{"formula": "BaZn₂Ge₄", "sg": "#139", "xc": "a learned potential, on a structure that the potential relaxed and DFT didn't", "volume by a learned potential, on a structure that it relaxed and DFT didn't [Å³ per atom]": 23.90, "formation energy by a learned potential, on a structure that it relaxed and DFT didn't [eV per atom]": -0.161, "energy above rivals by a learned potential, on a structure that it relaxed and DFT didn't [meV per atom]": 157}
{"formula": "Hf₂NiGa₈", "sg": "#123", "xc": "r²SCAN", "formation energy [eV/atom]": -0.37}
{"formula": "NaMo₂O₄", "sg": "#2", "xc": "r2SCAN+rVV10", "net magnetic moment [μB/atom]": 0.00}
{"formula": "CsAgCl₂", "sg": "#122", "xc": "r²SCAN", "electronic permittivity by r2SCAN": 2.99}
{"formula": "Ba₂Pd₃O₄Br₂", "sg": "#139", "xc": "rev-vdW-DF2", "formation energy [eV/atom]": -1.33}
{"formula": "NbVBr₆", "sg": "#5", "xc": "r2SCAN+U+rVV10", "remark": "the magnetic order is undecided", "net magnetic moment [μB/atom]": 0.00}
{"formula": "Ga₂Zr₄TiN₃", "sg": "#160", "xc": "GGA-PBE", "shear modulus [GPa]": 96, "Young's modulus [GPa]": 240}
{"formula": "PrHg₄Cd₂", "sg": "#139", "xc": "r²SCAN", "remark": "4f moments left out", "net magnetic moment [μB/atom]": 0.00}
{"formula": "TlPtO₃", "sg": "#12", "xc": "HSE", "calculated least direct gap [eV]": 2.79}
{"formula": "Ba3PH3", "sg": "Pm-3m", "xc": "r2SCAN+rVV10", "volume [Å³/atom]": 33.2}
{"formula": "GdHfB₈", "sg": "#65", "xc": "r²SCAN", "largest atomic moment [μB]": 6.94, "magnetisation [T]": 0.00, "size of the spin polarisation at Fermi level [%]": 0.0, "lead of parallel spins over the best other order [meV per magnetic atom]": -6}
{"formula": "Ta₄Al₃", "sg": "#191", "xc": "r²SCAN", "formation energy [eV/atom]": -0.26}
{"formula": "CsCuZnSe₂", "sg": "#119", "xc": "HSE", "calculated least direct gap [eV]": 2.04, "density [g/cm³]": 5.45}
{"formula": "Sm₃O₃I₂Cl", "sg": "#67", "xc": "GGA-PBE", "density [g/cm³]": 5.33, "energy above competing phases [meV/atom]": 5}
{"formula": "InSiI₅", "sg": "#67", "xc": "r2SCAN+rVV10", "calculated least direct gap [eV]": 1.94}
{"formula": "Lu₂MnFeO₆", "sg": "#14", "xc": "r2SCAN+U", "density [g/cm³]": 8.44}
{"formula": "double perovskite La₂CoPtO₆", "xc": "r2SCAN+U", "density [g/cm³]": 8.25}
{"formula": "K₂PtBr₄", "sg": "#123", "xc": "r2SCAN+rVV10", "density [g/cm³]": 4.33, "energy above competing phases [meV/atom]": 36, "cohesive energy [eV/atom]": 3.25}
{"formula": "CaMnInO₄", "sg": "#5", "xc": "r2SCAN+U+rVV10", "net magnetic moment [μB/atom]": 0.00}
{"formula": "CaPdF₄", "sg": "#140", "case": "without spin polarization", "xc": "r2SCAN+rVV10", "calculated band gap [eV]": 1.48}
{"formula": "dolomite CaMg(CO₃)₂", "sg": "#148", "xc": "r²SCAN", "volume [Å³/atom]": 10.6, "experiment": "volume = 10.71 Å³/atom (diffraction)"}
{"formula": "TaV2N3", "sg": "P-6m2", "xc": "r²SCAN", "volume [Å³/atom]": 9.3}
{"formula": "Ba₄MgO₅", "sg": "#129", "xc": "r²SCAN", "net magnetic moment [μB/atom]": 0.00}
{"formula": "TiSiO₄", "sg": "#152", "xc": "r2SCAN+U", "volume [Å³/atom]": 15.4}